According to r2SCAN, IrAu2Zn8 (space group Immm) has a volume-normalized absorption cross section of a small nanosphere in water (400–700 nm) of 17 μm²/μm³ and a volume-normalized absorption cross section of a small nanosphere in water (700–1350 nm) of 3.7 μm²/μm³.
According to r2SCAN, HfMnAl2 (space group Cmcm) has a site-resolved magnetic moment (Hf) of -0.19 Bohr magnetons and a site-resolved magnetic moment (Mn) of 3.12 Bohr magnetons.
According to r2SCAN, LiSrRhF6 (space group P312) has an electric field gradient Vzz at Li of -0.016 ×10²¹ V/m², an EFG asymmetry parameter η at the Li site of 0.00, a magnitude of e²qQ/h at the Li site of 0.016 MHz, a highest Li NQR frequency of 0.008 MHz, an electric field gradient Vzz at Sr of -5.07 ×10²¹ V/m² and an EFG asymmetry parameter η at the Sr site of 0.00.
According to r2SCAN, Sc5BeAl4 (space group P4/mmm) has a g(EF) of 0.37 per eV per atom.
At the r2SCAN+rVV10 level, K3In3SnBr8 (space group R-3m) shows a ΔE_hull of 80 meV atom⁻¹, an atomisation energy per atom of 2.94 eV per atom, a theoretical density of 3.62 g cm⁻³ and a SOC-corrected formation energy of -1.197 eV per atom.
According to r2SCAN, mullite-type PbAlO(BO3) has a V/N of 11.6 Å3/atom. Experimentally, it has a volume of 11.33 Å³/atom (diffraction).
According to r2SCAN+rVV10 shifted to the HSE06 gap, C18H16BrNO2 (space group P-1) has a long-wavelength refractive index of 1.84, a high-frequency dielectric constant of 3.38, a RI at 589 nm of 1.91, an optical anisotropy Δn in the long-wavelength limit of 0.327, a birefringence (λ = 589 nm) of 0.391 and an Abbe no. of 16.
According to r2SCAN, Sr3Pt3Zn8 (space group Immm) has a plasma frequency ωp of 4.36 eV, a root-mean-square Fermi velocity of 6.01 ×10⁵ m/s, a λ × ρ0 of 17.1 ×10⁻¹⁶ Ω m², a smallest principal plasma frequency of 3.54 eV, a largest intraband plasma frequency of 5.10 eV and a ρλ product along the best axis of 13.6 ×10⁻¹⁶ Ω m².
According to r2SCAN, ZrMoC2 (space group R-3m) has a Zr 4d partial density of states at the Fermi level per eV per Zr atom of 0.19, a Mo 4d partial density of states at the Fermi level per eV per Mo atom of 0.63 and a C 2p partial density of states at the Fermi level per eV per C atom of 0.19.
At the r2SCAN level, Mg2Ga2Al3 (space group C2/m) shows a reflectance at a wavelength of 450 nm of 80 %, a reflectance at a wavelength of 550 nm of 75 %, a reflectance at a wavelength of 633 nm of 71 % and a reflectance at a wavelength of 650 nm of 70 %.
According to r2SCAN, YNi2Cu10 (space group Fmmm) has an imaginary part of the interband dielectric function at 0.5 eV of 126, an imaginary part of the interband dielectric function at 0.75 eV of 63, an imaginary part of the interband dielectric function at 1 eV of 36, an imaginary part of the interband dielectric function at 1.25 eV of 26, an imaginary part of the interband dielectric function at 1.5 eV of 22 and an imaginary part of the interband dielectric function at 2 eV of 17.
At the r2SCAN level, K2Ga2As2O7 (space group P-3m1) shows an average electron effective mass of 1.70 m_0.
At the r2SCAN level, MgIn4Ga (space group Pmmm) shows a L* (CIELAB colour) of 95, a CIELAB a* (+ red, − green) of 0.00, a b* of 0.00 and a C*ab of 0.00.
According to r2SCAN, Pb2MoO5 (space group C2/m) has a density-of-states mass of conduction electrons of 1.3 m_0, an effective conduction band density of states (300 K) of 3.5e+19 cm^-3, an energy separation to the next conduction band of 0.17 eV, a hole effective mass of 2.3 m_0, a density-of-states mass md* for holes of 4.3 m_0 and a hole effective density of states (Nv) at 300 K of 2.2e+20 cm^-3.
At the r2SCAN+rVV10 shifted to the HSE06 gap level, K4ScPu3S8 (space group R-3m) shows a theoretical offset of the absorption onset above the band gap of 0.00 eV, a direct absorption onset at α = 10 μm⁻¹ of 2.28 eV, an α at 589 nm (direct transitions only) of 0.00 per μm and an ideal PCE at 0.5 μm absorber thickness (direct transitions only) of 19.6 %.
According to r2SCAN, Sr2Ca2Mg3 (space group Cmmm) has a plasma frequency ωp of 4.25 eV, a root-mean-square Fermi velocity of 5.65 ×10⁵ m/s, a λ × ρ0 of 16.9 ×10⁻¹⁶ Ω m², a smallest principal plasma frequency of 4.17 eV, a largest intraband plasma frequency of 4.31 eV and a ρλ product along the best axis of 16.6 ×10⁻¹⁶ Ω m².